First-principles data

LuO3 in Cmcm, #63, +1% isotropic strain within the (001) plane
functional: r2SCAN
min. optical phonon freq. at Γ (imag. as negative): -271.9 cm-1

In2HfCl2Br4 in C2/m, #12
functional: r2SCAN
hole eff. mass (directional harmonic avg.): 0.759 m_e

Cu4SnPbTe6 in Cm, #8
functional: PET-OMat-S (machine-learned potential)
mean atomic volume: 30 Å³/atom

TaNb2Rh3 in P4/mmm, #123
functional: MACE-MPA-0 (machine-learned potential)
mean atomic volume: 16 Å³/atom

Hf3TiAl2C2 in P3m1, #156
functional: HSE06
electronic density of states near the Fermi level (within about 0.2 eV): 0.233 states/eV per atom

ceria (CeO2), -3% isotropic strain within the (110) plane
functional: PBEsol
min. optical phonon freq. at Γ (imag. as negative): 283.5 cm-1
average ε∞: 7.621
direction-averaged n(0): 2.761
lab value: unstrained CeO2 (Fm-3m): electronic permittivity = 5.31 (single crystal, transmissivity and reflectivity); unstrained CeO2 (cubic, Fm-3m): refractive index = 2.2 (at 5000 nm)

BaVAsO6 in P312
functional: r2SCAN+D3(BJ)
ΔEf: -2.3 eV/atom

ZnAl2O4 spinel in Fd-3m, -0.75% uniaxial strain along [111]
functional: r2SCAN
min. optical phonon freq. at Γ (imag. as negative): 193.8 cm-1
average ε∞: 3.220
direction-averaged n(0): 1.794
linear birefringence (e-ray index minus o-ray index): -0.005
lab value: unstrained ZnAl2O4 (gahnite, Fd-3m): refractive index = 1.8 (at 589 nm)

Hg2TeSe in P-4m2, #115
functional: PBEsol
mean atomic volume: 32 Å³/atom

YTlSe2 in P63/mmc, +1% biaxial strain in the (0001) plane
functional: r2SCAN
strain component in the direction normal to (0001): -0.706 %

SrCaBi2B2S8 in Cm
functional: PET-OMAD-S (machine-learned potential)
remark: doubtful: it relaxed to a cell whose proportions differ from the given one's by over 8%
isotropic shear modulus μ (Hill approximation): 13.26 GPa
aggregate Young's modulus Y (VRH): 32.97 GPa
maximum phonon frequency at Γ (simulation cell): 896.4 cm-1
E_mix (ref. SrBiBS4 and CaBiBS4, both C2/m): 6.100 meV atom⁻¹
Hill-averaged Poisson ratio: 0.243
vL (polycrystal): 2.984 km/s

Sn3GeSe4 in Pm, #6, ε_[010] = -0.75%, uniaxial
functional: rVV10
min. optical phonon freq. at Γ (imag. as negative): 25.39 cm-1

Mg4Te3Se in P63mc, #186
functional: PBEsol
maximum phonon frequency at Γ (simulation cell): 284.5 cm-1
E_mix (ref. MgTe and MgSe, both P63mc): 7.299 meV atom⁻¹

HgZn3Te4 in P-43m
functional: PET-OMAD-S (machine-learned potential)
min. optical phonon freq. at Γ (imag. as negative): 31.67 cm-1

CaAgZn2Al in Imm2, #44
functional: r2SCAN
ΔEf: -0.2 eV/atom

KRbTl2O2 in Cm, #8
functional: PET-OMat-S+D3(BJ) (machine-learned potential)
mean atomic volume: 25 Å³/atom

Rb3KO2 in P-4m2, #115
functional: LDA
mean atomic volume: 23 Å³/atom

La2AgCd3 in P-6m2, #187, P = 1.5 GPa
functional: r2SCAN
remark: without LO-TO splitting
maximum zone-center phonon frequency (no LO-TO splitting): 141 cm-1

CaAg2Te2 in P-3m1, #164
functional: LDA (VWN)
electron effective mass: 0.09 m_e

Pt2B in P63/mmc, #194, +2.25% [0001]/[11-20] shear strain
functional: HSE06
electronic density of states near the Fermi level (within about 0.2 eV): 0.488 states/eV per atom
strain energy per atom: -0.287 meV atom⁻¹
shearing stress: -0.166 GPa

KVCl6 in R-3, #148, constrained to the RbVCl6 lattice
functional: DD-PBE0
computed energy gap: 2.5 eV

KGaC2O6 in R-3, #148, constrained to the KAlC2O6 lattice
functional: r2SCAN
static dielectric constant κ: 6

Zr2NbIn in P4/mmm, #123
functional: vdW-DF-cx
electronic density of states near the Fermi level (within about 0.2 eV): 0.995 states/eV per atom
average Fermi velocity: 3.474 10⁵ m/s

Ta5Ni2 in I4/mmm, #139
functional: SevenNet-0 (machine-learned potential)
incompressibility: 220 GPa

Fr2Li3I2Br3 in C2/m, #12
functional: HSE06
ΔEf: -1.7 eV/atom

InGa3Te3S in P3m1, #156
functional: rVV10
isotropic shear modulus μ (Hill approximation): 14.56 GPa
aggregate Young's modulus Y (VRH): 37.10 GPa
elastic modulus C11: 65.93 GPa
elastic modulus C12: 18.40 GPa
elastic modulus C13: 12.83 GPa

Ga5AsSb4 in I-4m2, #119
functional: r2SCAN
mean atomic volume: 28 Å³/atom

GaAl2As3 in C2221, #20, constrained to the GaAl2P3 lattice
functional: rMGGAC
computed energy gap: 2.0 eV

Rb4HgP2 in R-3m
functional: GAM
electron effective mass: 0.27 m_e

Y6WO12 in R-3, #148, -3% isotropic strain within the (11-20) plane
functional: r2SCAN
strain energy per atom: 21.11 meV atom⁻¹
average in-plane stress (σxx + σyy)/2 (tensile > 0): -8.650 GPa

KNa2CaH5 in Immm, #71
functional: AM05
computed min. direct gap: 3.029 eV

Mg3HgTe4 in P-43m, #215, under uniaxial strain of +3% in the [001] direction, other dimensions fixed
functional: PBEsol
strain energy per atom: 4.363 meV atom⁻¹
uniaxial stress (tension positive): 1.373 GPa